First-principles data

Crystal, Space group, System, Functional, Calculated Eg [eV], expt.
GeSi2C2Sn, P3m1, +3.6% biaxial strain in the (0001) plane, MS2, 0.0, -
HfTi2SiO8, Pm, -, GW (G₀W₀@PBE), 3.5, -
β-BaCu2S2, -, +2% uniaxial strain along [100], GW (G₀W₀@PBE), 0.8, "unstrained BaCu2S2 (α, Pnma): band gap = 2.3 eV"
IrNi3Si8, R-3m, -, LAK, 0.0, -
Sr3HfTi2O9, P4/mmm, at 4 GPa, r2SCAN0, 4.3, -
Ge4SSe3, Pm, "-2.4% biaxial strain in the (001) plane, other dimensions held", HSE06@PBE, 0.8, "GeS0.25Se0.75 (alloy, Pnma): band gap = 1.27 eV (nanostructure, diffuse reflectance)"
AgIn2, R3m, at 1 GPa, DFT (LDA), 0.0, "AgIn2 (C16, I4/mcm) at ambient pressure: band gap = 0 eV (a metal, no gap)"
WMo2VS8, P-6m2, -, DFT (r2SCAN), 0.0, -
Co7PtPd6, P4/mmm, at 12 GPa, WC, 0.0, -
GaAlBP3, C2221, -, HSE06@PBE, 1.9, -
VMoGeSi3, Amm2, at 1.5 GPa, optB88-vdW, 0.0, -
WMoN2Br2, P-6m2, at 15 GPa, PBE+D3(BJ), 0.0, -